DFT results

According to PBEsol, Cu<sub>4</sub>In<sub>3</sub>AlO<sub>8</sub> (copper indium aluminum oxide) in P2/m, monoclinic (at 6 GPa) has a calculated min. direct gap of 0.701 eV.
According to r2SCAN, rock-salt GeSe in Fm-3m has a mean atomic volume of 22.0 Å³ per atom. Experimentally, GeSe (Pnma) has a volume of 22.57 Å³/atom (diffraction).
According to LAK, InScO<sub>3</sub> (indium scandium oxide) in P3m1, trigonal has a ΔH<sub>f</sub> of -2.81 eV per atom.
At the PBEsol level, Cd<sub>2</sub>STe in P3m1, trigonal (+0.75% biaxial strain in the (0001) plane) shows an energy difference ΔE with respect to the unstrained lattice of 0.665 meV atom⁻¹ and a half-trace of the in-plane stress tensor (compression negative) of 0.587 GPa.